DFT results

We ran DFT (r2SCAN) on rhombohedral BiKSSe (R3m) and found that its ΔEf is -0.92 eV per atom.

We ran DFT-PBEsol on rhombohedral Au3KNa2PSb (R3m) (+0.8% (0001) biaxial strain) and found that its strain-induced change in total energy is 0.531 meV per atom and its direction-averaged in-plane stress σip (positive for tension) is 0.441 GPa.

We ran DFT-PBEsol on tetragonal As2Ga4NSb (I-42m) and found that its lowest zone-center optical phonon frequency (negative if imaginary) is 74.72 cm^-1, its κl,avg (300 K) is 15.74 W/mK, its lattice contribution to the thermal conductivity normal to the c axis at 300 K is 16.62 W/mK, its κph ∥ c at 300 K is 13.97 W/mK and its directionally averaged lattice thermal conductivity at 300 K without isotope scattering is 16.00 W/mK.

When hexagonal C2Hf4SbTe (P-6m2) is calculated with PET-OMat-S (machine-learned potential), the V/N is 17.6 Å3/atom.

When TiIrNiZn (I-4m2) is calculated with DFT (LDA), the V/N is 12.8 Å3/atom.

When monoclinic AlCa2GaNb2O10 (C2) is calculated with r2SCAN+D3(BJ), the calculated lowest direct band-gap energy E_dir is 3.668 eV.

We ran r2SCAN+rVV10 on GeTe (Pmn21) and found that its lowest zone-center optical phonon frequency (negative if imaginary) is 41.95 cm^-1.

When trigonal Ga2MnRu3 (P-3m1) is calculated with DFT (LDA), the V/N is 12.8 Å3/atom.

When Ti4TaNbMo6 (Cm) is calculated with DFT-PBEsol, the polycrystalline longitudinal sound velocity is 5.669 km/s, the aggregate shear-wave velocity VS is 2.725 km/s and the Debye temperature (elastic) is 363.7 K.

When tetragonal BeO (I4/m) (+4.5% (001) biaxial strain) is calculated with Tersoff (force field), the V/N is 10.0 Å3/atom. Experimentally, unstrained BeO (P63mc) has a volume of 6.90 Å³/atom (diffraction).

We ran DFT-PBEsol on ZrSn3S6Se2 (C2/m) and found that its shear modulus (VRH average) is 22.93 GPa, its Hill-averaged Young's modulus is 57.15 GPa, its Poisson's ratio (Voigt–Reuss–Hill average) is 0.246, its polycrystalline longitudinal sound velocity is 3.839 km/s and its aggregate shear-wave velocity VS is 2.228 km/s.

When Gd2AsO2 (I4/mmm) is calculated with SCAN+rVV10, the ΔEf is -2.89 eV per atom.

When trigonal BaIO6Rh (P312) (+6.75% [11-20]/[0001] shear strain) is calculated with MACE-MPA-0+D3(BJ) (machine-learned potential), the strain-induced change in total energy is 6.169 meV per atom and the tangential stress is 1.734 GPa.

We ran DFT (LDA) on monoclinic AgLu3O6 (P2/m) (remark: doubtful: it includes the strain energy of another functional's geometry) and found that its ΔEf is -2.95 eV per atom.

When rhombohedral CaS4Sb2 (R-3m) is calculated with RS-DDH, the calculated lowest direct band-gap energy E_dir is 1.390 eV.

When rhombohedral C2SiTi (R3m) (+2% (0001) biaxial strain) is calculated with DFT (r2SCAN), the lowest zone-center optical phonon frequency (negative if imaginary) is 98.17 cm^-1, the mean high-frequency relative permittivity is 11.90 and the static refractive index n(0) averaged over directions is 3.449.

When SrMgAg2In2 (P-3m1) is calculated with HISS+SOC (remark: without LO-TO splitting), the highest-frequency Γ mode without LO–TO splitting is 183 cm^-1.

When rhombohedral Al2N5Sc2Y (R3m) is calculated with SevenNet-0+D3(BJ) (machine-learned potential) (remark: without LO-TO splitting), the highest-frequency Γ mode without LO–TO splitting is 697 cm^-1.

When tetragonal Pd5Ti3 (P4/mmm) (+1.5% (001) biaxial strain) is calculated with MACE-MPA-0 (machine-learned potential) (remark: without LO-TO splitting), the highest-frequency Γ mode without LO–TO splitting is 224 cm^-1.

When cubic C3NTi4 (Pm-3m) is calculated with MS2, the ΔEf is -1.19 eV per atom.

When In2Ga3NAs4 (R3m) is calculated with SG4, the calculated band-gap energy is 0.00 eV.

We ran DFT (r2SCAN) on trigonal BBaBrO3Pb (P3) (-1.2% (0001) biaxial strain) and found that its strain-induced change in total energy is 1.692 meV per atom and its direction-averaged in-plane stress σip (positive for tension) is -0.976 GPa.

We ran optB88-vdW on monoclinic Pb3STe4Zn2 (Cm) and found that its ΔEf is -0.38 eV per atom.

When rhombohedral IrNiSrZn (R3m) is calculated with MS2 (remark: doubtful: it includes the strain energy of another functional's geometry), the ΔEf is -0.13 eV per atom.

When CrIr3 (Pm-3m) (+0.75% biaxial strain in the (110) plane) is calculated with PET-OMat-S (machine-learned potential), the lowest zone-center optical phonon frequency (negative if imaginary) is 105.4 cm^-1.

We ran DFT (LDA) on Sn5GeAs6 (Cm) (remark: doubtful: it includes the strain energy of another functional's geometry) and found that its ΔEf is -0.03 eV per atom.

When orthorhombic Se4Sr (Cmmm) is calculated with DFT (r2SCAN), the calculated band-gap energy is 0.00 eV.

When tetragonal Ba2O6SnZr (P4/mmm) is calculated with DFT-PBEsol, the ΔEf is -2.90 eV per atom.

We ran GFN1-xTB (tight binding) on lonsdaleite-type Sn (-0.5% (0001) biaxial strain) and found that its lowest zone-center optical phonon frequency (negative if imaginary) is 23.53 cm^-1.

We ran MACE-MPA-0 (machine-learned potential) on HfMn3P2 (I4mm) and found that its elastic modulus C44 is 57.78 GPa, its Poisson's ratio (Voigt–Reuss–Hill average) is 0.306, its polycrystalline longitudinal sound velocity is 5.299 km/s, its aggregate shear-wave velocity VS is 2.799 km/s and its Debye temperature (elastic) is 391.0 K.

When trigonal Br6CsMgSb (P312) (pressurized to 1.5 GPa) is calculated with PET-OMat-S (machine-learned potential) (remark: without LO-TO splitting), the highest-frequency Γ mode without LO–TO splitting is 252 cm^-1.

When monoclinic PtSTe3Ti (Pm) is calculated with DFT (LDA), the calculated band-gap energy is 0.00 eV.